Computed values

Crystal  Symmetry  Case  Functional  Remark  E_vac − E_CBM [eV]  experiment
HfOS  P2₁3, cubic  (001) facet, thickness t = 5.7 Å  PW91  -  3.11  -
Al2GaPAs2  Imm2  (100) surface, 7.9 Å film  DFT-PBE  -  4.21  -
In₂Ga₂P₃As  R3m, rhombohedral  (11-20) facet, thickness t = 8.2 Å  DFT-PBE  -  3.88  -
In₅GaTe₆  -  two-dimensional (2D) nanosheet  DFT (LDA)  -  4.32  -
Bi  -  (11-20)-oriented film, t ≈ 12 Å, outermost Bi atoms replaced with Sb  HSEsol  doubtful: the step to a band edge, which was taken from another method's bands, may not hold here  4.75  -
CsRbSe  P4/nmm, tetragonal  (100) facet, thickness t = 5.7 Å  HSE06@PBE  -  1.29  -
InGaPAs  R3m  (11-20) surface, 8.1 Å film  DFT-HSE06  -  3.64  -
ZrTiO4  P2/c  (001) surface, 12.7 Å film  DFT (LDA)  -  4.27  -
orthorhombic ZnGeN₂  -  (100) facet, thickness t = 13.6 Å  PBE0@PBE  -  3.69  -
alpha-cristobalite SiO₂  P4₁2₁2, tetragonal  (001) facet, thickness t = 7.0 Å  HSE06@PBE  -  3.97  SiO2 (amorphous): electron affinity = 0.9 eV (298 K)
Cd₃SSeTe  Cm, monoclinic  (010) facet, thickness t = 4.4 Å  DFT-PBE  -  3.72  -
BiNbO4  P2/c  (010) surface, 17.2 Å film  DFT-PBE  -  4.49  -
HfSSe  P2/m  sheet, 2 layers  DFT-PBEsol  -  5.31  -
BiSeI  Pnma, orthorhombic  (010) facet, thickness t = 6.3 Å  DFT-r2SCAN  -  4.12  BiSeI (Pnma): electron affinity = 4.1 eV (film, UPS ionisation energy minus the measured optical gap)
γ-In₂S₃  -  two-dimensional (2D) nanosheet, 2-layer slab  PBE+D3  -  5.97  -
PdF2-type MgF₂  -  (001) facet, thickness t = 7.4 Å  DFT-r2SCAN  -  2.07  -